Computed values

1. 1T-platinum ditelluride, phosphorus at the platinum position (P_{Pt}), 1-in-9 replacement: DFT (PBEsol) lattice parameter along the a axis 4.021 angstrom, cell parameter along the c axis 5.218 angstrom, average bond length at the dopant site (6 nearest neighbors) 2.762 angstrom, relative variation of the volume per atom 0.135 %
2. ordered Ge₀.₅Si₀.₅O₂ in Pmmm: HSE06 hybrid DFT lattice parameter along the a axis 2.764 angstrom, b 6.072 angstrom, cell parameter along the c axis 6.087 angstrom, ρ 5.356 g/cm³, average nearest-neighbour interatomic distance 1.808 angstrom, avg. distance from Si to its 6 NNs 1.810 angstrom
3. Sr₂Ag₃Zn₄Sn in C222, nickel at the zinc position (Ni_{Zn}) (site 1 of 3), 1-in-12 replacement: r2SCAN meta-GGA lattice parameter along the a axis 6.256 angstrom, b 6.303 angstrom, cell parameter along the c axis 11.11 angstrom, average bond length at the dopant site (4 nearest neighbors) 2.590 angstrom, relative variation of the volume per atom -1.005 %
4. Hf₂TaAlC₃ in R3m: r2SCAN meta-GGA lattice parameter along the a axis 3.190 angstrom, cell parameter along the c axis 30.64 angstrom
5. RbH₂SeI in Pmma, sulfur at the iodine position (S_{I}), 1-in-8 replacement: r2SCAN meta-GGA lattice parameter along the a axis 10.06 angstrom, b 5.357 angstrom, cell parameter along the c axis 6.032 angstrom, average bond length at the dopant site (2 nearest neighbors) 1.373 angstrom, relative variation of the volume per atom -3.773 %
6. Rh2O3(II)-type aluminum(III) oxide, selenium at the aluminum position (Se_{Al}), 1-in-16 replacement: HSE06 hybrid DFT lattice parameter along the a axis 7.102 angstrom, b 4.832 angstrom, cell parameter along the c axis 4.966 angstrom, average bond length at the dopant site (6 nearest neighbors) 2.128 angstrom, relative variation of the volume per atom 2.976 %
7. GaAlS2Se in Cm, Cd substituting for Al, 1 in 6: r2SCAN meta-GGA lattice parameter along the a axis 12.54 angstrom, b 3.751 angstrom, cell parameter along the c axis 5.528 angstrom, average bond length at the dopant site (4 nearest neighbors) 2.550 angstrom, relative variation of the volume per atom 1.774 %
8. MgLa2TiO6 in P21/c: DFT (PBEsol) lattice parameter along the a axis 5.525 angstrom, b 5.574 angstrom, cell parameter along the c axis 9.569 angstrom [experimental value: a = 5.564 Å (powder XRD, on the paper's own axes)]
9. In3AlAs4 in Fmm2: HSE06 hybrid DFT lattice parameter along the a axis 8.482 angstrom, b 8.486 angstrom, cell parameter along the c axis 11.97 angstrom, ρ 5.173 g/cm³, average nearest-neighbour interatomic distance 2.535 angstrom, avg. distance from In to its 4 NNs 2.639 angstrom
10. Al₃C in R3̄m, gallium at the aluminum position (Ga_{Al}) (12-fold site), 1-in-21 replacement: r2SCAN meta-GGA lattice parameter along the a axis 3.054 angstrom, cell parameter along the c axis 19.80 angstrom, average bond length at the dopant site (12 nearest neighbors) 2.970 angstrom, relative variation of the volume per atom -0.085 %
11. Al₂B₆N₅P₃ in P3m1, germanium at the phosphorus position (Ge_{P}) (site 1 of 3), 8.33% Ge substitution: r2SCAN meta-GGA lattice parameter along the a axis 2.952 angstrom, cell parameter along the c axis 19.82 angstrom, average bond length at the dopant site (4 nearest neighbors) 1.979 angstrom, relative variation of the volume per atom 0.398 %
12. Ca₂Sn₃O₈ in C2/m, gallium at the tin position (Ga_{Sn}) (site 1 of 2), 1-in-6 replacement: r2SCAN meta-GGA lattice parameter along the a axis 11.37 angstrom, b 6.297 angstrom, cell parameter along the c axis 5.274 angstrom, average bond length at the dopant site (6 nearest neighbors) 1.999 angstrom, relative variation of the volume per atom -1.786 %
13. Sr₃MgP in Pm3̄m, antimony at the phosphorus position (Sb_{P}), 1-in-8 replacement: r2SCAN meta-GGA lattice parameter along the a axis 5.969 angstrom, average bond length at the dopant site (6 nearest neighbors) 3.102 angstrom, relative variation of the volume per atom 2.535 %
14. FePd₂O₆ in P3̄1m: r2SCAN+rVV10 lattice parameter along the a axis 5.213 angstrom, cell parameter along the c axis 4.150 angstrom, ρ 6.202 g/cm³, average nearest-neighbour interatomic distance 1.964 angstrom, mean spacing of neighbouring layers 4.150 angstrom
15. petedunnite (CaZnSi₂O₆) in C2/c, boron at the silicon position (B_{Si}), 1-in-8 replacement: HSE06 hybrid DFT lattice parameter along the a axis 9.792 angstrom, b 9.039 angstrom, cell parameter along the c axis 5.218 angstrom, average bond length at the dopant site (4 nearest neighbors) 1.482 angstrom, relative variation of the volume per atom -1.220 %
16. CsYIn₂Cl₆ in R3, thallium at the indium position (Tl_{In}) (site 2 of 2), 1-in-6 replacement: DFT (PBEsol) lattice parameter along the a axis 7.775 angstrom, cell parameter along the c axis 19.81 angstrom, average bond length at the dopant site (6 nearest neighbors) 3.141 angstrom, relative variation of the volume per atom 0.430 %
17. Pt₂Ni₃B₂ in C2/m: r2SCAN meta-GGA lattice parameter along the a axis 8.019 angstrom, b 3.016 angstrom, cell parameter along the c axis 6.553 angstrom
18. ZrRhSb in F4̄3m, lead at the antimony position (Pb_{Sb}), 25% Pb substitution: r2SCAN meta-GGA lattice parameter along the a axis 6.328 angstrom, average bond length at the dopant site (4 nearest neighbors) 2.795 angstrom, relative variation of the volume per atom 1.427 %
19. Ag₃PSe₄ in Pmn2₁, germanium at the phosphorus position (Ge_{P}), 1-in-4 replacement: r2SCAN meta-GGA lattice parameter along the a axis 7.964 angstrom, b 7.374 angstrom, cell parameter along the c axis 6.677 angstrom, average bond length at the dopant site (4 nearest neighbors) 2.365 angstrom, relative variation of the volume per atom 0.534 %
20. Nb₆WPd in I4/mmm, molybdenum at the niobium position (Mo_{Nb}) (next to 12 Nb, 1 Pd and 1 W), 1-in-24 replacement: r2SCAN meta-GGA lattice parameter along the a axis 4.602 angstrom, cell parameter along the c axis 13.05 angstrom, average bond length at the dopant site (14 nearest neighbors) 2.996 angstrom, relative variation of the volume per atom -0.481 %
21. rock salt yttrium(III) nitride, tellurium at the yttrium position (Te_{Y}), 1-in-16 replacement: r2SCAN meta-GGA lattice parameter along the a axis 4.897 angstrom, average bond length at the dopant site (6 nearest neighbors) 2.476 angstrom, relative variation of the volume per atom 0.102 %
22. Zr₂V₃Cr in R3̄m, hafnium at the zirconium position (Hf_{Zr}), 1-in-8 replacement: r2SCAN meta-GGA lattice parameter along the a axis 5.336 angstrom, cell parameter along the c axis 11.72 angstrom, average bond length at the dopant site (16 nearest neighbors) 3.046 angstrom, relative variation of the volume per atom -0.275 %
23. GdTlSe₂ in R3̄m: DFT (PBEsol) lattice parameter along the a axis 4.152 angstrom, cell parameter along the c axis 22.75 angstrom [experimental value: a = 4.23, c = 23.13 Å (α-NaFeO2 type)]
24. CaAu₂AgAl₂ in P3̄m1: r2SCAN meta-GGA lattice parameter along the a axis 4.416 angstrom, cell parameter along the c axis 7.016 angstrom, ρ 8.350 g/cm³, average nearest-neighbour interatomic distance 2.721 angstrom, shortest interatomic distance d_min 2.566 angstrom
25. Ti₇Co₆ in R3̄m: r2SCAN meta-GGA lattice parameter along the a axis 4.909 angstrom, cell parameter along the c axis 24.60 angstrom
26. In₃Ga₂AlAs₆ in Pmm2, zinc at the gallium position (Zn_{Ga}), 1-in-4 replacement: r2SCAN meta-GGA lattice parameter along the a axis 4.150 angstrom, b 12.38 angstrom, cell parameter along the c axis 5.941 angstrom, average bond length at the dopant site (4 nearest neighbors) 2.465 angstrom, relative variation of the volume per atom -0.239 %
27. CuCoSnSe₄ in Imma: r2SCAN meta-GGA lattice parameter along the a axis 7.393 angstrom, b 7.507 angstrom, cell parameter along the c axis 10.53 angstrom, ρ 6.328 g/cm³, average nearest-neighbour interatomic distance 2.459 angstrom, avg. distance from Sn to its 6 NNs 2.671 angstrom
28. Zr₂Ti₄VN₇ in Imm2, carbon at the nitrogen position (C_{N}) (site 2 of 7), 7.14% C substitution: r2SCAN meta-GGA lattice parameter along the a axis 3.064 angstrom, b 4.360 angstrom, cell parameter along the c axis 21.45 angstrom, average bond length at the dopant site (6 nearest neighbors) 2.161 angstrom, relative variation of the volume per atom 0.555 %
29. CaIrInGa₂Al in Pmma, zirconium at the calcium position (Zr_{Ca}), 1-in-4 replacement: r2SCAN meta-GGA lattice parameter along the a axis 7.752 angstrom, b 4.160 angstrom, cell parameter along the c axis 7.012 angstrom, average bond length at the dopant site (13 nearest neighbors) 3.165 angstrom, relative variation of the volume per atom -2.749 %
30. SnGeSe₃ in P3̄1m, bismuth at the tin position (Bi_{Sn}), 1-in-6 replacement: r2SCAN+rVV10 lattice parameter along the a axis 6.707 angstrom, cell parameter along the c axis 6.827 angstrom, average bond length at the dopant site (6 nearest neighbors) 2.965 angstrom, relative variation of the volume per atom 2.167 %
31. Ca₂Pt₃Sn in R3̄m, aluminum at the platinum position (Al_{Pt}), 1-in-12 replacement: r2SCAN meta-GGA lattice parameter along the a axis 5.632 angstrom, cell parameter along the c axis 13.17 angstrom, average bond length at the dopant site (12 nearest neighbors) 3.001 angstrom, relative variation of the volume per atom 0.445 %
32. columbite titanium(IV) oxide, platinum at the titanium position (Pt_{Ti}), 1-in-8 replacement: HSE06 hybrid DFT lattice parameter along the a axis 4.521 angstrom, b 5.496 angstrom, cell parameter along the c axis 4.919 angstrom, average bond length at the dopant site (6 nearest neighbors) 1.992 angstrom, relative variation of the volume per atom 0.773 %